MACE-MPA-0 (machine-learned potential) run on tetragonal HfTiNbN3 (I4mm, no. 107) finished: elastic constant C44 = 74.13 GPa, Poisson's ratio (Hill average) = 0.321, longitudinal speed of sound in a polycrystal = 6.727 km/s, transverse speed of sound in a polycrystal = 3.458 km/s, elastic Debye temperature = 520.1 K
HSE06 hybrid DFT run on cubic AcSCl (F-43m, no. 216), +1% biaxial strain parallel to (111), zero out-of-plane strain (remark: without LO-TO splitting) finished: highest zone-center phonon frequency = 214 cm⁻¹
r2SCAN meta-GGA run on monoclinic Ba3SrCa2S6 (Cm, no. 8) finished: volume = 28.7 Å³ per atom
GGA-PBEsol run on CsLaS2O8 (P-3m1) finished: volume = 19.8 Å³ per atom [lab value: CsLaS2O8 (P21/c): volume = 15.53 Å³/atom (diffraction)]
r2SCAN meta-GGA run on orthorhombic Ir2C (Pnnm, no. 58) finished: volume = 12.1 Å³ per atom
vdW-DF2 run on SnB2O3F2 (P31m) finished: lowest optical phonon at the zone centre (negative if imaginary) = 103.5 cm⁻¹
GGA-PBEsol run on rock-salt ZnO (Fm-3m), -1.5% uniaxial strain along [111] finished: lowest optical phonon at the zone centre (negative if imaginary) = 238.4 cm⁻¹, mean electronic relative permittivity = 5.399, long-wavelength refractive index (mean over directions) = 2.324, birefringence (extraordinary less ordinary index) = -0.011 [lab value: unstrained ZnO (P63mc): electronic permittivity = 3.76, refractive index = 2.02; unstrained ZnO (zincite, P63mc): size of the birefringence = 0.016 (at 589 nm, natural crystal, 99.63% ZnO)]
HSE06 hybrid DFT run on orthorhombic Sc3Rh3Fe2CoCd3 (Imm2, no. 44) (remark: doubtful: it relaxed to a cell whose proportions differ from the given one's by over 8%) finished: density of states within about 0.4 eV of the Fermi level = 0.434 states/eV per atom, spin polarisation near the Fermi level = -22.72 %, largest spin moment on one atom = 3.200 μB, energy of mixing from ScRhFeCd and ScRhCoCd in the F-43m structure = 12.81 meV/atom